Simulation summary

[PBEsol] Ni₃PtSi₂ (P3̄m1, no. 164) (remark: doubtful: it includes the strain energy of another functional's geometry): formation energy = -0.6 eV per atom
[HSE06@PBE] monoclinic indium orthotantalate: calculated band gap = 5.5 eV
[PBEsol] ScGe (scandium monogermanide) (Cmcm, no. 63): volume = 19 Å³ per atom
[PBEsol] CaHfO₃ (calcium hafnium oxide) (Pm3̄m, no. 221), in the CaTiO₃ lattice: electron effective mass = 0.43 electron masses
[PET-OMat-S (machine-learned potential)] TiVHf₂O₈ (P4̄m2, no. 115): lowest optical phonon at the zone centre (negative if imaginary) = -141.2 cm⁻¹
[PBE] TiTaW2N4 (P3m1), at 6 GPa: lattice constant a = 3.042 Å, lattice constant c = 12.01 Å, density = 11.26 g/cm³, mean distance to the nearest neighbour = 1.949 Å, shortest distance from Ta to its first shell of neighbours = 1.982 Å, longest distance from Ta to its first shell of neighbours = 2.099 Å
[PBEsol] Ta3MoO6 (R3), +1% uniaxial strain along [0001]: mean transverse strain = -0.370 %
[PBE] RuPbO₃ (Pm3̄m, no. 221) (remark: doubtful): formation energy = -0.9 eV per atom
[GW (G0W0 from PBE)] GeS₂ (germanium disulphide) (P4₂/nmc, no. 137): calculated band gap = 2.2 eV; vs experiment: GeS2 (amorphous): optical gap = 3.15 eV
[PBEsol] D019 Fe3Sn (P63/mmc), no spin: density of states within about 0.2 eV of the Fermi level = 3.093 states/eV per atom
[PBE] SiSn (R3m, no. 160), (0001) biaxial strain, ε = -0.5%: volume = 28 Å³ per atom
[GFN1-xTB (tight binding)] rock-salt lead monotelluride, uniaxial strain ε = +2.4% along [001]: volume = 31 Å³ per atom; vs experiment: unstrained PbTe (Fm-3m): volume = 33.60 Å³/atom (diffraction)
[LDA] SiI₃ (disilicon hexaiodide) (C2/m, no. 12), in the SiBr₃ lattice (remark: without LO-TO splitting): highest zone-center phonon = 528 cm⁻¹
[WC] Y3TaO7 (Cmcm): calculated band gap = 3.5 eV
[SevenNet-l3i5 (machine-learned potential)] ZrAl₂BaO₆ (P4/mmm, no. 123): shear modulus (Hill average) = 105.8 GPa, Young's modulus (Hill average) = 267.0 GPa, elastic constant C11 = 277.8 GPa, elastic constant C12 = 160.6 GPa, elastic constant C13 = 113.6 GPa, elastic constant C33 = 347.9 GPa
[rVV10] Sn₂CoAu₂Pd₃ (Pmm2, no. 25) (remark: not the ground state; doubtful: it includes the strain energy of another functional's geometry): formation energy = -0.1 eV per atom
[PBEsol] Ba4Mg2In2Si3Ge (Fmm2): density of states within about 0.4 eV of the Fermi level = 0.487 states/eV per atom
[MACE-MPA-0 (machine-learned potential)] SrBi2O6 (P-31m), +3% uniaxial strain along [0001] (remark: without LO-TO splitting): highest zone-center phonon = 576 cm⁻¹
[PET-MAD-S 1.6 (machine-learned potential)] beta-cupric selenide, uniaxial strain ε = +2.25% along [001]: volume = 20 Å³ per atom; vs experiment: unstrained CuSe (P63/mmc): volume = 19.31 Å³/atom (diffraction)
[PBE0] SnMgPb₄Te₆ (P3̄m1, no. 164): calculated smallest direct gap = 1.571 eV
[r²SCAN] La2Co3 (Cmce), +3% uniaxial strain along [100], other dimensions held: calculated band gap = 0.0 eV
[GW (G0W0 from PBE)] In₃AlP₄ (P4̄3m, no. 215): calculated smallest direct gap = 1.997 eV; vs experiment: In3AlP4 (alloy, P63mc): band gap = 2.05 eV (nanostructure, 300 K, cathodoluminescence)
[r²SCAN] W₂NbTaO₈ (Pm, no. 6): shortest distance from Nb to its first shell of neighbours = 2.012 Å, longest distance from Nb to its first shell of neighbours = 2.074 Å
[PBE] ZrMoN2 (P-3m1), +1% biaxial strain in the (11-20) plane: lattice constant a = 2.986 Å, lattice constant c = 5.903 Å, density = 7.908 g/cm³, mean distance to the nearest neighbour = 2.236 Å, shortest distance from Mo to its first shell of neighbours = 2.209 Å, longest distance from Mo to its first shell of neighbours = 2.212 Å